Computed values

hexagonal ordered NbS0.5Se1.5 (space group P-6m2), Ta_Nb (site 1 of 3), substitution level 1/12 | DFT-LDA (remark: doubtful: it includes the strain energy of another functional's geometry) | substitution energy: 0.1 eV
rhombohedral MgLa2MnO6 (space group R-3), (11-20) surface plane, t_film = 5.5 Å | HISS (remark: doubtful: the result may have an error that comes from the set-up or the analysis) | maximum local spin moment: 2.639 Bohr magnetons
tetragonal WO3 (space group P4/ncc), Pd substituting for W, 1 in 8 | AM05 | total spin magnetic moment of the cell: 2 Bohr magnetons | maximum local spin moment: 0.710 Bohr magnetons
tetragonal Sc2RhPd (space group P4/mmm), Li_Pd, substitution level 1/8 | r2SCAN meta-GGA | mean density of states in a window of roughly ±0.4 eV centred on EF: 0.559 states/eV per atom
monoclinic CoNi5 (space group P2/m), (001) surface plane, t_film = 18.0 Å | r2SCAN meta-GGA | total magnetic moment per atom: 0.9 μ_B/atom
WPt2Ni, thin (100)-oriented layer, t_film ≈ 10 Å, surface ∥ parent {110}_tet | GAM | mean density of states in a window of roughly ±0.2 eV centred on EF: 0.764 states/eV per atom
cubic ZrPtZn2 (space group F-43m), Al_Zn (next to 4 Pt and 4 Zn), substitution level 1/16 | HSE06 hybrid DFT (remark: doubtful: it includes the strain energy of another functional's geometry) | substitution energy: -0.9 eV
In8As7Sb (space group P-4m2), neutral Sb-on-As antisite (site 3 of 3), 32-atom cell, from the pure elements | SG4 (remark: doubtful: it includes the strain energy of another functional's geometry) | energy of formation: 0.3 eV
triclinic RbHSeO4 (space group P1) | HISS | calculated maximum bandgap in the neighbourhood of the Fermi energy: 7.077 eV | calculated HOMO-LUMO gap: 7.077 eV
Sr3CaAg4 (space group P4/mmm), In substituting for Ag, 1 in 16 | DFT (PBEsol) | mean density of states in a window of roughly ±0.4 eV centred on EF: 0.674 states/eV per atom
Li3TaO4 (space group C2/m), (010) surface, 7.6 Å film | HISS+SOC | calculated smallest direct gap: 4.305 eV [lab value: bulk Li3TaO4 (alloy, Fm-3m): smallest direct gap 4.95 eV (diffuse reflectance)]
monoclinic LaY4LuO9 (space group Cm), S_O (next to 2 La and 3 Y), substitution level 1/27 | HISS | calculated maximum bandgap in the neighbourhood of the Fermi energy: 5.672 eV | calculated HOMO-LUMO gap: 5.672 eV